Calculated properties

ordered ScTa0.5Nb0.5O4 (Immm) | r2SCAN+rVV10 (remark: doubtful: it includes the strain energy of another functional's geometry) | ΔHf -3.40 eV atom⁻¹
ordered AlP0.25As0.75 (Pmm2), +1.5% equibiaxial strain in (001) | RPBE | hole effective mass mh* harmonically averaged over directions 0.248 m₀ | strain energy 3.463 meV/atom | ⟨σ∥⟩ (tension positive) 1.579 GPa
ordered Ga0.6Al0.4P0.6As0.4 (R3m) | PBEsol | CBM effective mass 0.35 m₀
Ir2CoNi5Si8 (Pm), +4.5% equibiaxial strain in (001) | PET-OMat-S (machine-learned potential) | strain energy 38.64 meV/atom | ⟨σ∥⟩ (tension positive) 9.822 GPa
K2PbZnAs2 (P-6m2) | PET-OMat-S (machine-learned potential) (remark: without LO-TO splitting) | highest-frequency Γ mode without LO–TO splitting 192 cm⁻¹
fcc palladium | r²SCAN | volume 15.0 Å3/atom; vs experiment: volume 14.75 Å³/atom (diffraction)
fcc nickel | PBEsol | electronic density of states near the Fermi level (within about 0.2 eV) 1.648 states/eV per atom | mean magnitude of the group velocity on the Fermi surface 2.845 10⁵ m/s | spin polarisation near the Fermi level -79.27 % | G_VRH 105.9 GPa | elastic constant C12 184.7 GPa | elastic constant C44 147.9 GPa; vs experiment: shear modulus 76 GPa (typical value), C12 150 GPa (fcc, single crystal), C44 124.2 GPa (single crystal, 300 K)
Ti3V2C2N3 (R3m), +1.8% shear strain between [0001] and [1-100] | PET-OMat-S (machine-learned potential) | strain energy 1.548 meV/atom | shear component of the stress tensor 2.995 GPa
Cd2ZnS2Se (P3m1) | HSE06@PBE | theoretical smallest direct gap 1.585 eV
orthorhombic dicalcium silicide | WC | volume 26.8 Å3/atom
ordered Hf0.25Ti0.75Si (Pmmm) | PBE (remark: doubtful: it includes the strain energy of another functional's geometry) | ΔHf -0.47 eV atom⁻¹
Zr2NbC (P63/mmc) | PET-OMat-S (machine-learned potential) | ΔHf -0.35 eV atom⁻¹